Calculated properties

r²SCAN run on LaBC in I4mm, neutral V_C, 24-atom supercell finished: D(E) averaged from about 0.4 eV below to about 0.4 eV above E_F = 0.373 states/eV per atom
GGA-PBE run on SnGe in P21/m, neutral Sn_i, 24-atom supercell finished: largest displacement of a host atom = 1.831 Å
PBE+D3(BJ) run on NbSnS2Se2 in P2/m, freestanding sheet, thickness of 2 layers (remark: doubtful: the cells may differ in a second way, such as a distortion that only some of them made, so their differences needn't come from the stated change) finished: cleavage energy = 0.4 J m-2
PBE+D3(BJ) run on In6Se5S in Cm, freestanding sheet, 1L finished: ΔE_f = -0.4 eV/atom
GGA-PBEsol run on (110)-oriented KFe2S3 surface in Cmcm, 20.0 Å thick film (remark: doubtful) finished: D(E) averaged from about 0.2 eV below to about 0.2 eV above E_F = 0.574 states/eV per atom
r²SCAN+D3(BJ) run on 4H-Ge in P63/mmc finished: calculated band gap = 0.3 eV
rVV10 run on Sn2PbGe5Te2Se6 in Cm finished: average electron effective mass = 0.28 m₀
r²SCAN run on Y2ScAlN4 in R-3m, O_N (next to 3 Al and 3 Y), substitution level 1/16 finished: substitutional energy = -3.0 eV
vdW-DF-cx run on Ta2PdS6 in C2/m finished: D(E) averaged from about 0.2 eV below to about 0.2 eV above E_F = 0.144 states/eV per atom
DFT-LDA run on AlGaP2 in P-4m2, neutral Ga_P, 32-atom supercell (remark: doubtful: the moment doesn't fit the electron count, so bands are partly filled on this k-mesh) finished: total magnetization of the cell = 0.898 μB, maximum spin magnetic moment on a single atom = 0.305 μB
HSE06@PBE run on (010)-oriented AgGaSeTe surface in Cc, 12.9 Å thick film finished: electron affinity (EA) = 4.0 eV
r²SCAN run on (111)-oriented fcc Ni surface, 6.0 Å thick film finished: E_vac − E_F = 4.8 eV [expt.: work function = 5.35 eV (fcc, (111) face)]
r²SCAN run on Cu2ScInW4O16 in C2 finished: directionally averaged hole effective mass (harmonic mean) = 2.160 m₀
GGA-PBEsol run on NaN3 in C2/m finished: a = 6.245 Å, b-axis lattice constant = 3.666 Å, c = 5.353 Å, density = 1.860 g/cm³, ⟨d_NN⟩ = 1.507 Å, angle β between the conventional lattice vectors a and c = 108.7 degrees [expt.: a = 6.211, b = 3.658, c = 5.323 Å (on the paper's own axes); NaN3 (hexagonal, R-3m): density = 1.846 g/cm³ (293 K)]
rev-vdW-DF2 run on Pt7PdGeSi7 in Pm, neutral Ge_Pt (site 3 of 5), 32-atom supercell finished: D(E) averaged from about 0.4 eV below to about 0.4 eV above E_F = 0.286 states/eV per atom
GGA-PBEsol run on moganite (SiO2) in C2/c finished: calculated lowest direct band-gap energy E_dir = 5.876 eV [expt.: SiO2 (P42/mnm): optical gap = 8.75 eV (single crystal, 290 K, optical absorption threshold)]
DFT-LDA run on (010)-oriented CsI3 surface in Pnma, 17.0 Å thick film finished: electron affinity (EA) = 4.2 eV
GGA-PBEsol run on (110)-oriented WGeSi surface in I4mm, 6.9 Å thick film finished: surface energy = 2.2 J m-2
PET-OMat-S (machine-learned potential) run on GaAl5Sb6 in P3m1, neutral Li_i, 36-atom simulation cell, with respect to the elemental phases finished: E_f = -0.2 eV
rev-vdW-DF2 run on MoSeTe in P63mc, freestanding sheet, thickness of 2 layers (remark: doubtful) finished: electron affinity (EA) = 3.7 eV
PBE+D3(BJ) run on SnZnSe2 in R3m, sheet, 1 layer (remark: doubtful) finished: average electron effective mass = 0.44 m₀
DFT-LDA run on RuPdSi4 in R-3m, In substituting for Si (10-fold site), 1 in 16 (remark: doubtful: it includes the strain energy of another functional's geometry) finished: substitutional energy = 1.1 eV
PW91 run on TiGeSi, (010)-cut slab, ca. 8 Å thick, in the ordered crystal's own setting, outermost Ge sites occupied by Sn finished: E_vac − E_F = 4.2 eV
DFT-LDA run on MoPI in P63mc finished: D(E) averaged from about 0.2 eV below to about 0.2 eV above E_F = 0.297 states/eV per atom